DFT results

Crystal, Space group, Case, observed, Functional, Remark, Result
Hf2Pt3Cu3, Pmmm, at 6 GPa, -, r²SCAN, -, DOS near EF (about ±0.2 eV) 0.639 states/eV per atom
Mg4CdZnS6, P2/m, -, -, r2SCAN+D4, -, lowest Γ-point phonon frequency excluding acoustic modes (imaginary reported as negative) 66.88 1/cm; mean electronic dielectric constant ε∞ 5.743; orientationally averaged refractive index in the long-wavelength limit 2.397
Sr2ScRuO6, P4/mmm, "P4/mmm configuration, 67% heteroatomic pairs", -, r²SCAN, -, DOS near EF (about ±0.4 eV) 0.546 states/eV per atom; energy relative to the Fm-3m ordering 109.9 meV per atom
SnPt2S2Se4, P3m1, -, -, r2SCAN+D3(BJ), -, DOS near EF (about ±0.2 eV) 0.085 states/eV per atom
LaReIn5, P4/mmm, -, -, MACE-MPA-0 (machine-learned potential), without LO-TO splitting, ω_max(Γ) 156 1/cm
Ca2Ga2O5, Ima2, -, -, PBEsol, -, mean atomic volume 12 A^3/atom
NiAu4Cu3, Pmmm, -, -, PBEsol, -, lowest Γ-point phonon frequency excluding acoustic modes (imaginary reported as negative) 63.82 1/cm
Cd4ZnSe5, I-4, (001) plane strained biaxially by -1.2%, -, r²SCAN, -, reciprocal of the direction-averaged inverse hole effective mass 0.242 mₑ; E_strain 1.380 meV per atom; mean in-plane normal stress in the tension-positive convention -0.608 GPa
Pd4In3Sn3, Pm, -, -, OFR2, doubtful: it includes the strain energy of another functional's geometry, energy relative to the P2/c ordering -4.162 meV per atom
TiRuCu, I4mm, -, -, r²SCAN, -, mean atomic volume 14 A^3/atom
Fe3Pd, Cmmm, -, -, PET-OMat-S (machine-learned potential), -, ΔEf 0.0 eV/atom
MgTiN2, P3m1, -, -, PBEsol, -, compression modulus 188 GPa
Cs4MgCdSn2, C2/m, "C2/m configuration, 100% heteroatomic pairs", -, HSE06, -, theoretical band gap 0.7 eV
Li2SnF6, R3, constrained to the Li2PbF6 lattice, -, PBEsol, doubtful, ⟨dNN⟩ 2.007 Å
n-butane (C4H10), -, "(001) in-plane biaxial strain of -3.6%, no out-of-plane cell relaxation", -, HSE06+D3, doubtful: two programs disagree under rVV10, electron effective mass m* 1.98 mₑ
YTaGe, I4/mmm, -, -, PBEsol, -, ΔEf -0.6 eV/atom
FeSCl7, P1, -, -, vdW-DF2, -, theoretical band gap 1.1 eV
Sn3Pb3S2Te4, Pm, [100] axis strained uniaxially by -1%, -, N12, -, E_strain 0.382 meV per atom; uniaxial stress σ (positive in tension) -0.369 GPa
Pd2CoNiSb8, P-1, "(001) in-plane biaxial strain of +1.5%, no out-of-plane cell relaxation", -, HSE06, -, theoretical band gap 0.0 eV
chalcopyrite-type CuPN2, -, -, -, PBEsol, -, mean atomic volume 10 A^3/atom
8H-ZnS, P63mc, (11-20) plane strained biaxially by +2.4%, "unstrained ZnS (8-layer polytype, P63mc): volume 19.71 Å³/atom (diffraction)", r²SCAN, -, mean atomic volume 20 A^3/atom
Ta3Mo5, Imm2, -, -, r²SCAN, -, lattice constant a 3.201 Å; lattice parameter b 4.517 Å; lattice constant c 18.14 Å; mass density 12.95 g cm⁻³; ⟨dNN⟩ 2.735 Å; d_min(Ta–first shell) 2.720 Å
Ni2CuSb, P4/mmm, -, -, SCAN+rVV10, -, mean atomic volume 13 A^3/atom
SrMgZnF6, P312, +1% biaxial strain in the (0001) plane, -, PBEsol, -, mean atomic volume 14 A^3/atom
V2MoGe2, P4/mbm, -, -, rVV10, -, DOS near EF (about ±0.2 eV) 0.928 states/eV per atom
Ti8Ru3Cu5, P4mm, -, -, SevenNet-0 (machine-learned potential), -, mean atomic volume 15 A^3/atom
Zn2SSe, Cm, -, -, PBEsol, -, "lattice constant a 14.40 Å; lattice parameter b 3.884 Å; lattice constant c 6.721 Å; mass density 4.828 g cm⁻³; ⟨dNN⟩ 2.355 Å; ∠(a, c) of the conventional cell 117.7 deg"
BaSb5O8, P4/m, -, -, PBEsol, -, theoretical band gap 0.0 eV
Hf2Mn2N, Cmmm, constrained to the Hf2Ti2N lattice, -, PBEsol+SOC, -, total magnetic moment per atom 1.1 μB/atom
Ru2PO5, I41/amd, -, -, PBEsol+DMFT, -, max. long-lived d moment (PM state) 0.086 Bohr magnetons; maximum short-time (τ = 0) d-shell moment 1.103 Bohr magnetons; quasiparticle mass enhancement 1.256
SnGe3S2TeSe, Cm, at 1.5 GPa, -, LDA, doubtful: so small a gap may close between the k-points, theoretical band gap 0.0 eV
Ir2PtPd, P4/mmm, -, -, HSE06, -, compression modulus 304 GPa